Within r²SCAN, monoclinic TiTa$_{2}$Se$_{4}$ in #12 is found to have a B$_{0}$ of 92 GPa.
Within r²SCAN, hexagonal ScPtSn in #190 is found to have a cell volume per atom of 19 Å3/atom. In the lab, it shows a volume of 19.13 Å³/atom (diffraction).
Within LDA, hexagonal Ti$_{2}$ZnN in #194 is found to have a total magnetic moment per atom of 0.0 Bohr magnetons per atom.
cubic Ag$_{3}$TaSe$_{4}$ in #215 was studied in r²SCAN, where its cell volume per atom equals 30 Å3/atom.
Sr3Sc4O9 in R3 was studied in r²SCAN+rVV10, where its cell volume per atom equals 14 Å3/atom.
Within HSE06+D3, rhombohedral Te$_{4}$O$_{9}$ in #148 is found to have an E$_{form}$ of -1.0 eV per atom.
monoclinic Ir$_{2}$Ga$_{5}$ in #15 was studied in r²SCAN, where its cell volume per atom equals 16 Å3/atom.
the triclinic erbium selenite(010) surface in #2 was studied in r²SCAN, where its surface formation energy equals 0.4 J/m2.
trigonal HfMnSb$_{2}$ in #164 was studied in PBEsol, where its ρ$_{calc}$ equals 9.27 g/cm^3, its signed distance to the hull of all other phases (positive above) equals 132 meV/atom and its electronic DOS g(E$_{F}$) equals 0.67 per eV per atom.
Within r²SCAN, the (110) surface of Ta5GaSn2 in I4/mcm is found to have a surface formation energy of 1.9 J/m2.
Within r²SCAN, the tetragonal Zr$_{2}$N(110) surface in #136 is found to have a work function of 3.3 eV.
Within LDA, hexagonal ScPd$_{6}$Si$_{4}$ in #187 is found to have an E$_{form}$ of -0.8 eV per atom.
monoclinic BiIn(BO$_{3}$)$_{2}$ in #5 was studied in G0W0 from r²SCAN, where its computed E$_{g}$,dir − E$_{g}$ (G0W0, no excitonic effects) equals 0.38 eV.
Within the study of a defect (r²SCAN, against HSE06's band edges), an interstitial chlorine atom in orthorhombic Sr$_{2}$Ga$_{2}$O$_{5}$ in #61 is found to have a formation energy of the defect with the Fermi level at mid-gap, under growth conditions that favour it of 3.65 eV and an energy to form the interstitial from its elemental reservoir at a mid-gap Fermi level of 1.58 eV.
tetragonal BeGeN$_{2}$ in #122 was studied in TASK, where its computed band gap E$_{g}$ equals 4.4 eV. As measured, BeGeN2 (Pmc21) has a band gap of 4.9 eV (powder, diffuse reflectance).
tetragonal CaPbTe$_{2}$ in #123 was studied in HSE06 with spin-orbit coupling, where its difference between the direct and fundamental band gaps (HSE06+SOC) equals 0.00 eV and its spin–orbit lowering of the HSE06 gap E$_{g}$ equals 1.04 eV.
Within r²SCAN, hexagonal Ti$_{5}$CuSb$_{3}$ in #193 is found to have a total magnetic moment per atom of 0.0 Bohr magnetons per atom.
2H-AuAlO2 in P63/mmc (start: r²SCAN) was studied in GW (G0W0 from r²SCAN), where its computed band gap E$_{g}$ equals 1.9 eV.
Within r²SCAN+rVV10, the (02-21) surface of ferroelectric LiNbO3 in R3c is found to have a surface formation energy of 1.4 J/m2.
Within r²SCAN0, trigonal barium metatantalate in #162 is found to have a computed band gap E$_{g}$ of 7.1 eV. Experiment gives BaTa2O6 (orthorhombic) a band gap of 4.1 eV.
orthorhombic MgGaO(BO$_{3}$) in #62 was studied in HSE06, where its static ε$_{r}$ equals 10.
Within HSE06, half-Heusler YPdSb is found to have a computed band gap E$_{g}$ of 0.4 eV.
Within r²SCAN, the tetragonal In$_{2}$AsTe(110) surface in #123 is found to have a ΔE$_{ads}$ of undissociated H$_{2}$O at the r²SCAN level of -0.31 eV.
Within r²SCAN+rVV10, orthorhombic Hf$_{3}$Sn in #63 is found to have a cell volume per atom of 21 Å3/atom.
the orthorhombic Cs$_{12}$PdIr$_{3}$F$_{28}$(010) surface in #71 was studied in r²SCAN, where its surface formation energy equals 0.2 J/m2.
Within r²SCAN, rhombohedral SrCu$_{2}$Ga in #166 is found to have a total magnetic moment per atom of 0.0 Bohr magnetons per atom.
the tetragonal Mg$_{7}$Pt$_{2}$Au$_{2}$(001) surface in #139 was studied in r²SCAN, where its work function equals 2.9 eV.
Within r²SCAN+rVV10, Nb6FeRh in Pm-3 is found to have a ρ$_{calc}$ of 8.89 g/cm^3, a signed distance to the hull of all other phases (positive above) of 23 meV/atom, a crystal binding energy relative to isolated atoms of 6.57 eV per atom and an electronic DOS g(E$_{F}$) of 0.87 per eV per atom.
Within r²SCAN, triclinic Y$_{3}$CuO$_{6}$ in #2 is found to have a total magnetic moment per atom of 0.0 Bohr magnetons per atom.
A neutral missing silicon atom in tetragonal Cu$_{2}$BeSiTe$_{4}$ in #82 (Si-rich) was studied in r²SCAN+rVV10, where its E$_{f}$ equals 1.7 eV.
Within r²SCAN, the orthorhombic LaNi$_{2}$In(001) surface in #51 (remark: on (001), next to In and La) is found to have a r2SCAN energy of H$_{2}$O fragments coadsorbed on neighboring sites of -1.27 eV.
orthorhombic Rb$_{3}$Y(BO$_{3}$)$_{2}$ in #58 was studied in HSE06, where its computed minimum direct band gap equals 4.75 eV.